DFT results

Compound & Symmetry & System & Theory & Remark & Result & experimental value \\
\hline
ZrTiZn & I4mm & - & PET-OMat-S (machine-learned potential) & - & incompressibility 97 GPa & - \\
spinel MgGa2O4 & - & - & r2SCAN meta-GGA & - & atomic volume 10.4 Å3/atom & - \\
VSeBr & P21/m & at p = 2 GPa & revTPSS & - & largest local spin magnetic moment μ_spin 1.921 Bohr magnetons & - \\
ordered AlP0.5Sb0.5 & R-3m & - & BEEF-vdW & doubtful & average electron speed at the Fermi level 8.374 10⁵ m/s & - \\
Li3Sc3Ag3Al2Ga & Imm2 & -1% biaxial strain in the (001) plane & r2SCAN meta-GGA & without LO-TO splitting & highest Γ-point phonon frequency 401 cm^-1 & - \\
alpha-AgAlO2 & - & at p = 6 GPa & DFT-LDA & - & theoretical energy band gap 1.70 eV & AgAlO2 (3-layer polytype, R-3m) at ambient pressure: band gap 3.2 eV (powder, diffuse reflectance) \\
orthorhombic tridymite (SiO2) & C2221 & - & DFT (PBEsol) & - & unit cell dimension a 4.993 angstrom; lattice constant b 8.837 angstrom; unit-cell parameter c 8.329 angstrom; density 2.172 g/cm^3; mean nearest-neighbor separation 1.614 angstrom; shortest O–neighbor distance in the first coordination shell 1.609 angstrom & a = 5.034, b = 8.755, c = 8.212 Å (diffraction, on the paper's own axes), density 2.26 g/cm³ (α-tridymite) \\
CuAu-ordered CuInS2 & - & - & r2SCAN meta-GGA & - & formation enthalpy -0.66 eV/atom & CuInS2 (I-42d): formation enthalpy -221.7 kJ/mol \\
Hf2Si3C5 & I-4m2 & - & r2SCAN meta-GGA & - & density of states within about 0.2 eV of the Fermi energy 0.051 states/eV per atom & - \\
Zn3CdAs4P4 & P1 & - & DFT-LDA & - & mh* (harmonic average over directions) 0.209 m0; mixing enthalpy with respect to I212121 CdAsP and I212121 ZnAsP 6.118 meV/atom & - \\
Nd2Ir3Pt & R-3m & - & DFT (PBEsol) & - & mean nearest-neighbor separation 2.823 angstrom; unit cell dimension a 5.353 angstrom; unit-cell parameter c 13.06 angstrom; average bond length from Pt to its 6 closest atoms 2.670 angstrom; average bond length from Ir to its 6 closest atoms 2.674 angstrom & - \\
ZrAl2 & P6/mmm & -4.5% uniaxial strain along [1-100], other dimensions held & PET-MAD-S 1.6 (machine-learned potential) & - & elastic strain energy 24.90 meV/atom; uniaxial tensile stress (negative in compression) -10.65 GPa & - \\
BeZn3Te4 & P-4m2 & - & DFT-LDA & - & theoretical minimum direct band gap 1.476 eV & - \\
Zn4STe3 & I-42m & - & r2SCAN meta-GGA & - & theoretical energy band gap 1.77 eV & - \\
YCoAl2 & Cmcm & with the lattice vectors of YPdAl2 & r2SCAN meta-GGA & - & theoretical energy band gap 0.00 eV & - \\
LaAg2GaS4 & I-4 & - & DFT (PBEsol) & - & mh* (harmonic average over directions) 1.509 m0; single-crystal elastic constant C11 64.08 GPa; single-crystal elastic constant C12 54.15 GPa; single-crystal elastic constant C13 58.39 GPa; single-crystal elastic constant C33 84.36 GPa & - \\
Ti2Rh2AsP & P-4m2 & - & SevenNet-0 (machine-learned potential) & - & softest optical mode frequency at q = 0 (negative if unstable) 53.01 cm^-1 & - \\
CoNi2Ag & R-3m & - & DFT (PBEsol) & without LO-TO splitting & highest Γ-point phonon frequency 288 cm^-1 & - \\
MoPt2Ni & P4/mmm & - & HSE12s & - & atomic volume 13.8 Å3/atom & - \\
TaNbAsBi & Pc & - & HSE06 hybrid DFT & - & atomic volume 19.9 Å3/atom & - \\
TiAu2 & I4/mmm & - & PBEsol+SOC & - & density of states within about 0.2 eV of the Fermi energy 0.637 states/eV per atom; largest local spin magnetic moment μ_spin 0.257 Bohr magnetons; maximum on-site orbital magnetic moment (absolute value) 0.049 Bohr magnetons & - \\
TiSnPtSe6 & P312 & at p = 1.5 GPa & r2SCAN0 & - & theoretical energy band gap 1.54 eV & - \\
Sr2GaTaO6 & I4/m & - & r2SCAN meta-GGA & without LO-TO splitting & highest Γ-point phonon frequency 855 cm^-1 & - \\
La2ScAu & P4mm & - & vdW-DF & - & atomic volume 29.6 Å3/atom & - \\